Computed values

Within DFT (r2SCAN), Ta4Fe2NiPtSn4 (I-4) is found to have a directional harmonic mean hole mass ⟨1/mh*⟩⁻¹ of 1.149 m_e, an isotropic shear modulus μ (Hill approximation) of 85.09 GPa, a modulus of elasticity (Hill average) of 220.0 GPa, a c11 of 300.2 GPa and a c12 of 115.4 GPa.

Within PET-MAD-S 1.6+D3(BJ) (machine-learned potential), KInBr3 (R3) is found to have a minimum optical phonon frequency ω_min at the Γ point (imaginary modes negative) of 35.33 cm^-1.

Within rev-vdW-DF2, WS₃ (#60) (at p = 1.5 GPa) is found to have a V/N of 22.9 Å^3/atom.

Within DFT-PBEsol, Ta₃Co₅ (#65) (at p = 16 GPa) is found to have a V/N of 12.0 Å^3/atom.

NbPtAg3Pd (Pm) (Amm2 order) was studied in HSEsol (remark: doubtful: it includes the strain energy of another functional's geometry), where its energy relative to the ordered Pm structure equals -6.658 meV/atom.

Within DFT-PBEsol, Ru₄Co₂PdNi (#38) is found to have a polycrystalline longitudinal elastic wave velocity vl of 6.137 km/s, a polycrystalline transverse sound velocity of 3.221 km/s and an elastic Debye temperature θD of 463.3 K.

Within DFT-PBEsol, Nb₄Mo₈IrRh₃ (#8) is found to have a V/N of 15.5 Å^3/atom.

Within DFT-PBEsol, BaNa₂GeSSe₃ (#8) (biaxial ε∥ = +1%, (001) plane) is found to have an effective mass of electrons of 0.46 m_e.

NaTaF6 (P42/mcm) (+6.75% shear strain between [001] and [110]) was studied in DFT-PBEsol, where its directional harmonic mean hole mass ⟨1/mh*⟩⁻¹ equals 4.966 m_e, its E(ε) − E(0) equals 0.166 meV/atom and its shear stress component equals 0.156 GPa.

Within revTPSS, SiP2O7 (P63/m) is found to have a V/N of 11.8 Å^3/atom. In the lab, SiP2O7 (P21/c) shows a volume of 10.88 Å³/atom (diffraction).

La₃Pd₄Zn₄ (#71) was studied in hybrid DFT (HSE06), where its theoretical band gap Eg equals 0.00 eV.

Within hybrid DFT (HSE06), ordered Hf₀.₇₅Zr₀.₂₅O₂ (#38) (+3% biaxial (001) strain at constant perpendicular cell length) is found to have a theoretical lowest direct band-gap energy E_dir of 5.686 eV.

Within DFT-PBEsol, Y₂MnNi₄As₃ (#115) is found to have an average DOS within approximately ±0.2 eV of the Fermi level of 0.632 states/eV per atom, a spin polarisation in the vicinity of the Fermi level of 1.70 %, an isotropic shear modulus μ (Hill approximation) of 56.62 GPa, a modulus of elasticity (Hill average) of 149.4 GPa, a c11 of 215.1 GPa and a c12 of 85.13 GPa.

SrCu₂O₂ (#141) (biaxial ε∥ = -1%, (100) plane) was studied in DFT (r2SCAN), where its effective mass of electrons equals 0.33 m_e.

Sc₂GeSe₄ (#227) was studied in GAM, where its directional harmonic mean hole mass ⟨1/mh*⟩⁻¹ equals 0.453 m_e, its isotropic shear modulus μ (Hill approximation) equals 10.52 GPa, its modulus of elasticity (Hill average) equals 29.30 GPa, its c11 equals 61.48 GPa and its c12 equals 37.39 GPa.

Within DFT-PBEsol, Be₃HgS₄ (#215) (cell parameters taken from Be₃HgSe₄) is found to have a theoretical lowest direct band-gap energy E_dir of 1.945 eV.

Within TASK, KF (#225) is found to have an effective mass of electrons of 0.56 m_e.

Within DFT-PBEsol, TiMo2Al2 (P4/mbm) is found to have a V/N of 15.2 Å^3/atom.

Ga4AlN2As3 (Imm2) was studied in PET-MAD-S 1.6 (machine-learned potential), where its bulk elastic modulus equals 102 GPa.

ordered Cd₀.₆Mg₀.₄Se (#44) was studied in hybrid DFT (HSE06), where its theoretical band gap Eg equals 2.15 eV.

MoRhCoCu (#216) was studied in DFT (r2SCAN) (remark: not the ground state), where its V/N equals 13.1 Å^3/atom.

Within DFT-PBEsol, Gd₃Pt₂AuIn₃ (#189) is found to have a density of 11.88 g/cc, an average nearest-neighbor distance of 2.887 Å, a length of lattice vector a of 7.710 Å, a c of 3.811 Å and an average of the 11 shortest interatomic distances from the Gd site of 3.176 Å.

Sc2FeCo3 (R-3m) (+1.6% biaxial strain in the (0001) plane, other dimensions held) was studied in DFT (r2SCAN) (remark: doubtful), where its orbital contribution to the magnetic moment of the most magnetic element equals 0.038 Bohr magnetons, its E(ε) − E(0) equals 6.745 meV/atom and its half-trace of the in-plane stress tensor (compression negative) equals 4.650 GPa.

TaW₇ (#123) was studied in DFT (r2SCAN), where its V/N equals 16.2 Å^3/atom.